Computed values

At the PBE+D3 level, neodymium dititanate (Nd2Ti2O7) (P21, No. 4) shows a cell parameter a of 7.669 Å, a lattice constant b of 5.488 Å, a lattice constant c of 13.121 Å and a beta of 98.50 degrees. In experiments on Nd2Ti2O7 (P21), a = 7.67, b = 5.46, c = 12.99 Å (on the paper's own axes). According to HSE06+D3, trigonal elemental selenium has a cell parameter a of 4.194 Å and a lattice constant c of 4.972 Å. Measurements on it find a = 4.364, c = 4.959 Å (gray, hexagonal). At the PBE+D3 level, KAg2SbS3 (P-1) shows a cell parameter a of 6.685 Å, a lattice constant b of 9.334 Å, a lattice constant c of 10.746 Å, an interaxial angle alpha of 90.13 degrees, a beta of 93.25 degrees and a unit cell angle ∠(a, b) of 91.06 degrees. At the revPBE+D3 level, gadolinium calcium oxoborate (Ca4GdO(BO3)3) (Cm, No. 8) shows a formation energy of -3.0 eV atom⁻¹. At the rVV10 level, CdSb-type zinc monoarsenide shows a cell parameter a of 5.856 Å, a lattice constant b of 7.341 Å and a lattice constant c of 7.680 Å. When ZnAs (Pbca) is measured, a = 5.679, b = 7.277, c = 7.559 Å (powder, X-ray diffraction, on the paper's own axes). According to PBEsol, Nb2SnC MAX phase (P63/mmc) has a formation energy of -0.5 eV atom⁻¹. According to LDA, ScAu2 (I4/mmm, No. 139) has a formation energy of -0.9 eV atom⁻¹. As measured, it has a formation enthalpy of -250.2 kJ/mol (high-temperature direct synthesis calorimetry). At the AM05 level, ZnB12O14(OH)10 (P21/c, No. 14) shows a mean atomic volume of 9 Å3/atom. In the lab, it shows a volume of 8.94 Å³/atom (296 K, diffraction). At the r2SCAN level, strontium dioxide (SrO2) (I4/mmm, No. 139) shows a binding energy per atom relative to free atoms of 4.58 eV atom⁻¹. According to rev-vdW-DF2, KF (Fm-3m) has a formation energy of -2.9 eV atom⁻¹. Measurements on it find a formation enthalpy of -134.5 kcal/mol (298 K). According to vdW-DF3-opt2, zircon-type cerium orthovanadate has a mean atomic volume of 14 Å3/atom. As measured, it has a volume of 14.62 Å³/atom (diffraction). At the OFR2 level, PrLuSe3 (Cmcm, No. 63) shows a formation energy of -2.0 eV atom⁻¹. According to HSE06 with spin-orbit coupling, orthorhombic dicalcium germanide (on the r2SCAN structure) has a calculated VBM–CBM gap of 0.7 eV. At the LAK level, MnNi (P4/mmm, No. 123) shows a mean atomic volume of 13 Å3/atom. Experimentally, it has a volume of 11.89 Å³/atom (diffraction). At the HSE06+D3 level, BaGa2Si2O8 (C2/c, No. 15) shows a calculated VBM–CBM gap of 6.1 eV. According to PBEsol, BaCu2GeS4 (P3121, No. 152) has a mean atomic volume of 21 Å3/atom. Experimentally, BaCu2GeS4 (P31) has a volume of 21.65 Å³/atom (diffraction). According to HSE06, zinc-blende aluminium nitride has a cell parameter a of 4.365 Å. Measurements on it find a = 4.38 Å (zincblende, metastable polytype). According to r²SCANh, K2Mo3O10 (C2/c) has a low-frequency dielectric constant of 8. When it is measured, the static permittivity is 5.6 (ceramic, microwave, sintered at 520 C). At the PBE level, L10 iron platinum (P4/mmm, No. 123) shows a cell parameter a of 2.729 Å and a lattice constant c of 3.764 Å. As measured, it has a = 2.722, c = 3.7 Å (diffraction). According to BEEF-vdW, Rb(H2SeO3)(HSeO3) (P212121, No. 19) has a mean atomic volume of 16 Å3/atom. In the lab, it shows a volume of 13.84 Å³/atom (diffraction). At the rVV10 level, BaTiSi3O9 (P-6c2, No. 188) shows a mean atomic volume of 14 Å3/atom. Experimentally, BaTiSi3O9 (P-6c2) has a volume of 13.31 Å³/atom (diffraction). At the r²SCANh level, CuF (F-43m) shows a formation energy of -1.0 eV atom⁻¹. According to r²SCAN+rVV10, Co2Al5 (P63/mmc, No. 194) has a formation energy of -0.4 eV atom⁻¹. As measured, it has a formation enthalpy of -70 kcal/mol (298 K). At the vdW-DF3-opt2 level, hexagonal cadmium(II) sulfide shows a bulk elastic modulus of 58 GPa. In experiments on CdS (P63mc), the bulk modulus is 62 GPa. According to PBE, antifluorite potassium monoxide (Fm-3m, No. 225) has a mean atomic volume of 23 Å3/atom. Experimentally, it has a volume of 22.22 Å³/atom (diffraction). At the MACE-MPA-0 (a learned potential that was trained on PBE), at its own relaxed structure and not DFT's level, FeB-type hafnium monosilicide (Pnma, No. 62) shows a mean atomic volume of 17 Å3/atom. As measured, HfSi (Pnma) has a volume of 16.97 Å³/atom (diffraction). According to PBE, α-zirconium tungstate has a cell parameter a of 9.287 Å. Experimentally, ZrW2O8 (P213) has a = 9.154 Å (cubic). According to r²SCAN+D3, Ruddlesden-Popper distrontium titanate (I4/mmm, No. 139) has a mean atomic volume of 13 Å3/atom. Experimentally, it has a volume of 13.58 Å³/atom (diffraction). At the revTPSS level, Be3Al2Si6O18 (P6/mcc) shows a bulk elastic modulus of 176 GPa. Measurements on it find a bulk modulus of 170 GPa (beryl, single crystal, isothermal, single-crystal XRD compression). At the vdW-DF-cx level, YFe3 (R-3m, No. 166) shows a mean atomic volume of 14 Å3/atom. At the r²SCAN+D4 level, tenorite (copper(II) oxide) (remark: with HSE06's ε∞) shows a highest zone-center phonon frequency with LO-TO splitting of 652 cm⁻¹. At the rVV10 level, Sr2SnS3F2 (Pnma) shows a mean atomic volume of 21 Å3/atom. In experiments on it, the volume is 20.79 Å³/atom (diffraction).